First-principles data

L21 ScAu₂In was studied in DFT (PBEsol), where its cell parameter a equals 6.686 Å. Experiment gives ScAu2In (Fm-3m) a = 6.692 Å. Zr-doped CaTiO₃ perovskite (6 Zr replacing Ti per 8 f.u.) (single quasirandom supercell with P21 symmetry at zero stress) was studied in r2SCAN+rVV10 (remark: not checked against measurements), where its calculated bandgap energy equals 3.7 eV. F atom loss from gaseous CHFCl to form CHCl was studied in CCSD(T)//ωB97X-D3(BJ) (remark: not checked against measurements; a ground state's spin is unsure; spin-contaminated), where its BDE(0 K) equals 4.78 eV. Within B2GP-PLYP-D3(BJ)//ωB97X-D3(BJ), the gas-phase dissociation GeMe3(acac) → GeMe2(acac) + CH3 (acac: acetylacetonato) (remark: not checked against measurements) is found to have a BDE(0 K) of 2.47 eV. A C atom (in C4H4; bonded to H and C, and to 2 W of the surface) of reacted thiophene (split into C4H4 (on W) and S (on W)) on bare W(110) (coverage 0.88 per nm²) was studied in r2SCAN+rVV10 (remark: other products may be lower), where its d_C-H equals 1.09 Å, its d_C-C equals 1.44 Å, its distance from C to the nearest surface W atom equals 2.12 Å, its longest C–W bond length to the surface equals 2.27 Å and its z coordinate relative to the highest non-hydrogen atom of the slab without adsorbate equals 1.8 Å. interstitial H near the interface of amorphous HfO2 on amorphous InGaZn4O7 (0.7 Å into the amorphous HfO2 from interface 2, bonded to 1 O at charge +1, bonded to 1 In + 1 Zn at charge -1, Fermi level at the VBM of amorphous InGaZn4O7, against H2 molecules) was studied in HISS (remark: one site in one model; its depth differs with its charge; not checked against measurements), where its formation energy of the -1 charge state equals 3.95 eV. O at an interstitial site in amorphous InGaZnO₄ formed by cooling at 3 K/ps (at a site where it rests at charge 0 as a peroxide ion, with O bonded to Zn at 2.08 Å, Ga at 2.20 Å, Zn at 2.21 Å, and O bonded to Ga at 1.93 Å, In at 2.20 Å) was studied in DFT (r2SCAN) (remark: a learned potential made the glass; not checked against measurements, and a related check on crystals missed; one site in one model), where its trap level Et − Ev (0/2-) equals 0.76 eV. Within PBEsol on HSE06 geometries, La on Hf's site next to a vacancy of O in monoclinic HfO2 in P21/c (charge +2, spin 1/2, on the O site with 3 Hf at a mean 2.08 Å, about C1 symmetry, nucleus: Hf with 7 O at 2.04 to 2.21 Å, 2.19 Å from the atom with the most spin) (remark: the isotropic part lacks core polarization) is found to have a ¹⁷⁷Hf isotropic hyperfine parameter a_iso of -10.8 MHz and a ¹⁷⁷Hf anisotropic hyperfine parameter b (A∥ = a + 2b) of -0.47 MHz. The reaction O-H* + MoO2Cl2 → O-MoOCl2(OH)* on 4H-SiC(0001), with one OH on each top Si atom (0.98 nm² cell) was studied in rev-vdW-DF2//r2SCAN+rVV10 (remark: not checked against measurements; on the hexagonally stacked one of this polytype's two terraces), where its reaction energy with the products still adsorbed, referenced to the separated reactants equals -0.04 eV. Vacancy-mediated La diffusion in titanium silicide TiSi₂ in Fddd (replacing silicon, paired with a vacancy on the Si sublattice, a shortest and c longest axis, rich limits from elemental solids or vacancy formation energy falling to zero, secondary compounds ignored) was studied in optB86b-vdW on r2SCAN geometries (remark: the same calculation in r2SCAN missed its lab check; may not be converged with the cell's size; diffusion in real samples may be far faster), where its activation energy of diffusion with equilibrium vacancies, Ti-rich equals 1.93 eV and its activation energy of diffusion with equilibrium vacancies, Si-rich equals 2.76 eV. Within PBE0-D3(BJ)//ωB97X-D3(BJ), dissociative electron ionisation of an isolated Ru(CO)(PH₃) molecule into Ru(PH₃)⁺, neutral CO and 2 outgoing electrons (remark: not checked against measurements; a ground state's spin is unsure) is found to have a thermochemical onset at 0 K of 8.53 eV. Within PBE0-D3(BJ)/SMD//B3LYP-D4, the aqueous oxidation of the Si-Si bond of SiH(OH)-SiH2 in the ring SiH(OH)(SiH2)3 (a cluster model of amorphous silicon) by peracetic acid (with 3 extra water molecules treated explicitly, 1 mol L⁻¹ etchant, oxidation via a multistep mechanism) (remark: this method missed its lab check) is found to have an effective activation Gibbs energy at 25 °C (maximum rise above the lowest preceding minimum, reactants included) of 64.5 kJ mol⁻¹ and a log10 of the Eyring rate constant per bond (s⁻¹) at 25 °C and 1 M etchant of 1.5. the reaction Ti(CH3CH(CH3)O)4* + H* → Ti(CH3CH(CH3)O)3* + CH3CH(CH3)OH* on Al-terminated Al3Ti(110) was studied in harmonic transition-state theory on r2SCAN+rVV10//rev-vdW-DF2 (remark: the same calculation in rev-vdW-DF2 missed its lab check on barriers; the saddle is only one stage's, and another may be higher; DFT didn't follow the whole path), where its log10 of the forward rate constant in s⁻¹ at 200 °C, per site at unit coverages equals -7.1, its log10 of the forward rate constant in s⁻¹ at 300 °C, per site at unit coverages equals -3.4, its log10 of the forward rate constant in s⁻¹ at 400 °C, per site at unit coverages equals -0.8 and its log10 of the site-normalized backward rate constant in s⁻¹ at unit coverages, 300 °C equals 3.5. Within DFT (r2SCAN), polar o-ZrO₂ with 3.12% of the cations replaced by Mg and 1.56% of the O sites left vacant as compensation ((111) film under -2% biaxial strain, one quasirandom Zr₃₁MgO₆₃ supercell, lowest of the unconstrained polarization-reversal paths found, 32 f.u. reversed) (remark: not checked against measurements; its saddle is one of uniform reversal) is found to have a ferroelectric switching barrier of 18.8 meV per formula unit. Within r2SCAN+rVV10, the removal of one surface atom as GeF2(g) on HF/Ge(100) at a coverage of 1.6 HF per nm², starting from the clean p(2×2) buckled-dimer surface (cell area 1.28 nm²) (remark: not checked against measurements; an upper bound) is found to have a lowest removal energy found among the sites, with any ligands supplied by the surface of 3.44 eV. Within ωB97M-V/SMD//B3LYP-D4, Si-Si bond cleavage in SiH₂(SiH₃)-SiH₃ (a cluster model of silicon) by F⁻ in aqueous solution (associative pathway, 3 additional explicit waters, etchant concentration 1 mol/L) (remark: this method missed its lab check) is found to have an electronic energy of the entrance-channel complex relative to the separated-reactant asymptote of -20.9 kJ mol⁻¹, an Eel(TS1, Si-F formation) − Eel(separated reactants) of 2.4 kJ mol⁻¹, an Eel(INT1, adduct) − Eel(separated reactants) of -4.2 kJ mol⁻¹, a ΔEel(separated reactants → IM2, bond broken and new group on the central atom) of 36.3 kJ mol⁻¹, an electronic energy of the third transition state relative to the separated reactants (Si-O forms and H transfer) of 47.0 kJ/mol and an electronic energy of the post-reaction complex with respect to the separated reactants of -85.4 kJ mol⁻¹. Within rev-vdW-DF2, the CH₃OH* → CH₃* + OH* step on the Si-terminated PtSi(011) surface, indexed with b < a < c (remark: not checked against measurements) is found to have a reaction energy for separately adsorbed reactants and products of -2.40 eV. an isolated pair of neutral Cr and Se atoms (lowest electronic state found, relative to the separate atoms) was studied in scalar-relativistic CCSD(T) (remark: not checked against measurements), where its interatomic potential energy U(r) at r = 1.5 Å equals 9.411 eV, its interatomic potential energy U(r) at r = 1.6 Å equals 4.820 eV and its interatomic potential energy U(r) at r = 1.8 Å equals -0.230 eV. Within DFT (PBEsol), coherently strained Fe on Co(0001) (remark: the same calculation in r2SCAN+rVV10 missed its lab check on wetting) is found to have a layer-resolved formation energy per atom, ML 3, relative to unstrained bulk metal of 0.16 eV. intermetallic Al₂NiSc in Cmcm was studied in DFT (r2SCAN) (remark: not checked against measurements), where its area fraction of open FS sheets equals 79 % and its contribution of closed hole sheets to the total Fermi surface area equals 21 %. Within r2SCAN with semicore states, a Zn atom (bonded to 4 O at 1.96 to 2.01 Å) in amorphous indium gallium zinc oxide with an atomic ratio of In:Ga:Zn = 1:1:4 (undefected host, quenched structure no. 2) (remark: such values missed their lab check; a learned potential made the glass; the sign means little, as η is near 1) is found to have a C_Q (e²qQ/h) of ⁶⁷Zn of -14.1 MHz. An O atom (bonded to 1 In, 2 Ga and 1 Zn; to 1 In, 1 Ga and 1 Zn without the defect; 2.39 Å from the defect) at interstitial H (charge -1; as H on metal; nearest metals Ga at 1.7 Å, Zn at 1.7 Å, Ga at 2.5 Å, Zn at 2.7 Å and Ga at 3.0 Å) in amorphous indium gallium zinc oxide with an atomic ratio of In:Ga:Zn = 1:2:1 was studied in DFT (r2SCAN) (remark: not checked against measurements; a learned potential made the glass; usually not the lowest form at this charge; includes a lasting rearrangement of the glass; without the cell's charged background, about 0.2 eV higher per unit of positive charge; with the core hole its sign may differ), where its initial-state contribution to the O 1s binding energy shift from the average over O atoms in the defect-free film equals 0.49 eV and its initial-state ΔBE(O 1s) vs. the same atom without the defect equals 0.46 eV. the aqueous cleavage of the Ge-Ge bond of GeH2(GeH3)-GeH3 (a cluster model of germanium) by NH2O⁻ (3 further explicit waters, etchant at 1 mol/L, direct path with no adduct) was studied in ωB97M-V/SMD//B3LYP-D4 (remark: this method missed its lab check; ωB97M-V's barriers for Ge and SiGe are far above those from measured etch rates), where its gas-phase electronic contribution to ΔG‡ at 25 °C equals 51.9 kJ mol⁻¹, its continuum solvation term of the activation Gibbs energy ΔG‡ at 25 °C equals 26.4 kJ mol⁻¹, its zero-point component ΔE_ZPE of the Gibbs activation energy at 25 °C equals -10.0 kJ mol⁻¹, its ΔH_therm contribution to ΔG‡(25 °C) equals 2.8 kJ mol⁻¹ and its entropic barrier −TΔS‡ at 25 °C equals 45.5 kJ mol⁻¹. interstitial S inside the layer in free-standing monolayer WSSe (Janus 2H) was studied in hybrid DFT (HSE06) (remark: the same atoms are lower as another defect; not checked against measurements), where its binding energy of the free neutral atom to the sheet (positive if bound) equals -2.69 eV.